DFT results

We ran MACE-MPA-0 (machine-learned potential) on AlHf2Ti (No. 123) and found that its elastic stiffness c44 is 86.35 GPa, its ν_VRH is 0.325, its speed of sound (longitudinal, polycrystalline) is 4.444 km/s, its polycrystalline shear wave velocity is 2.261 km/s and its Debye temperature from elastic constants is 281.0 K.
We ran LAK on ZrNbW4 (No. 216) and found that its volume is 18.4 Å3/atom.
We ran r2SCAN on tetragonal LaVO4 (No. 141) and found that its lattice parameter a is 7.462 Å, its length of lattice vector c is 6.549 Å, its D_calc is 4.623 g/cc, its ⟨dNN⟩ is 1.841 Å and its average distance from La to its 8 nearest neighbors is 2.511 Å. Measurements on it find a = 7.458, c = 6.542 Å (X-ray diffraction).
We ran SOGGA on Al2S3 (No. 9) and found that its formation energy per atom is -0.99 eV per atom. Experiment gives Al2S3 (P61) a formation enthalpy of -172.9 kcal/mol (298 K, combustion microbomb calorimetry).
We ran PET-OMat-S (machine-learned potential) on In3GaAs3Bi (No. 160) (remark: metallic, and in good metals electrons carry most of the heat; the lattice part leaves out scattering by electrons, so may be too high) and found that its lowest zone-center optical phonon frequency (negative if imaginary) is 28.50 1/cm, its average κL at 300 K is 7.110 W m⁻¹ K⁻¹, its κL perpendicular to c at 300 K is 7.983 W m⁻¹ K⁻¹, its κph ∥ c at 300 K is 5.365 W m⁻¹ K⁻¹ and its Tr(κL)/3 at 300 K with zero isotopic mass variance is 7.122 W m⁻¹ K⁻¹.
We ran TPSS on TaV5 (No. 65) (using the TaW5 cell parameters) and found that its density of states N(E) averaged over approximately EF ± 0.2 eV is 1.983 states/eV per atom.
When Mg2Cd2S3Se (No. 156) is calculated with TASK, the calculated band-gap energy is 3.00 eV.
When PdNiSn4 (No. 123) (under 6 GPa pressure) is calculated with HSEsol, the volume is 19.6 Å3/atom.
When Na2BiIO6 (Fm-3m) is calculated with evGW0@r2SCAN, the calculated Eg (direct) is 4.203 eV.
When AlB3N4 (No. 215) (under 4 GPa pressure) is calculated with r2SCAN, the calculated band-gap energy is 4.17 eV.
We ran BEEF-vdW on ordered Ta0.2Nb0.8 (No. 2) and found that its density of states N(E) averaged over approximately EF ± 0.4 eV is 1.452 states/eV per atom.
We ran r2SCAN on CuAu-ordered CuInTe2 (No. 115) and found that its D_calc is 5.929 g/cc, its ⟨dNN⟩ is 2.649 Å, its lattice parameter a is 4.416 Å, its length of lattice vector c is 6.227 Å and its average distance from the Te site to its 4 nearest neighbors is 2.707 Å. As measured, CuInTe2 (chalcopyrite, I-42d) has a density of 6.1 g/cm³.
We ran SG4 on Cs2Na3LiAsP (No. 6) and found that its formation energy per atom is -0.30 eV per atom.
When Cs2BaSrAsSb (No. 25) is calculated with PET-OMAD-S+D3(BJ) (machine-learned potential), the volume is 42.1 Å3/atom.
When Li2CaSi (F-43m) is calculated with evGW@r2SCAN, the calculated band-gap energy is 0.83 eV.
When Al4PAs2Sb (No. 111) is calculated with r2SCAN+rVV10 (remark: doubtful: it includes the strain energy of another functional's geometry), the formation energy per atom is -0.50 eV per atom.
When Ga2Al3As5 (Cm) is calculated with HISS+SOC, the calculated Eg (direct) is 2.535 eV.
We ran PET-OMAD-S+D3(BJ) (machine-learned potential) on Al2InGa2As5 (No. 8) ((010) in-plane biaxial strain of +2.4%, no out-of-plane cell relaxation) and found that its lowest zone-center optical phonon frequency (negative if imaginary) is 48.81 1/cm.
When Ba2Ca2O2SeTe (No. 156) is calculated with r2SCAN, the hole effective mass (harmonic mean over directions) is 0.906 m_e.
When SrLaAuSTe2 (Cmcm) (+0.8% biaxial strain in the (001) plane) is calculated with PBEsol (remark: doubtful), the low-frequency dielectric constant is 19.1.
We ran LDA on InSbSe3 (No. 36) and found that its volume is 25.5 Å3/atom.
When SrMgAg (P4/nmm) is calculated with HSE06, the volume is 29.4 Å3/atom.
When In3Al2PAs4 (No. 160) is calculated with LAK (remark: doubtful: it includes the strain energy of another functional's geometry), the formation energy per atom is -0.47 eV per atom.
When RhNbO4 (No. 109) is calculated with LDA, the formation energy per atom is -2.15 eV per atom.
When Ca2FeO3 (No. 71) is calculated with SevenNet-0 (machine-learned potential) (remark: not the ground state), the maximum zone-centre phonon frequency ω_max of the modelled cell is 466.7 1/cm.
We ran r2SCAN on Rb2PbSe2O8 (R-3m) and found that its volume is 16.3 Å3/atom.
When Rb2Pt (No. 225) is calculated with WC, the calculated Eg (direct) is 1.517 eV.
When ordered TiGa0.5Al0.5 (No. 225) is calculated with MACE-MPA-0 (machine-learned potential), the lowest zone-center optical phonon frequency (negative if imaginary) is 154.0 1/cm.
We ran r2SCAN on SrGa2 (I41/amd) and found that its formation energy per atom is -0.56 eV per atom.
When KNaPH (No. 156) is calculated with DD-r2SCANH, the calculated band-gap energy is 2.53 eV.
When stannite-type Cu2HgSiTe4 (ε_biax = +3% in the (110) plane) is calculated with r2SCAN, the volume is 29.1 Å3/atom.
We ran MACE-MPA-0 (machine-learned potential) on YNiHgGe2 (I-4m2) (+2.25% biaxial strain in the (001) plane) and found that its lowest zone-center optical phonon frequency (negative if imaginary) is -56.48 1/cm.